Simulation summary

r2SCANh gives iridarsenite (IrAs2) in P21/c a theoretical E$_{gap}$ of 1.4 eV. Experimentally, IrAs2 (P21/c) has an optical gap of 1.0 eV (300 K, direct, approximate).
CAM-B3LYP gives rock-salt samarium monotelluride in Fm-3m (4f electrons in the valence, on the r2SCAN+U structure) a theoretical E$_{gap}$ of 3.8 eV. Measurements on it find a band gap of 0.63 eV.
HSEsol gives orthorhombic CuSO$_{4}$ (copper sulphate) in Pnma a theoretical E$_{gap}$ of 3.7 eV.
revTPSS predicts that cubic vanadium monoxide has a spin contribution to the V magnetic moment of 1.75 Bohr magnetons.
PBEsol predicts that GdRu2 in P63/mmc has a formation energy per atom of -0.2 eV atom⁻¹. In the lab, it shows a formation enthalpy of -65.1 kJ/mol (powder, direct synthesis calorimetry).
RPBE predicts that willemite (zinc silicate) has a lattice parameter along the a axis of 14.272 Å and a c of 9.506 Å. When it is measured, a = 13.94, c = 9.31 Å (willemite).
PET-OMat, Reuss's bound at 300 K, on a structure that the potential relaxed and DFT didn't gives cubic Cu (copper) in Fm-3m a K$_{0}$ of 132 GPa. In the lab, it shows a bulk modulus of 131 GPa (approximate).
LAK predicts that body-centered cubic barium metal has a K$_{0}$ of 9 GPa. In experiments on it, the bulk modulus is 10.3 GPa (bcc).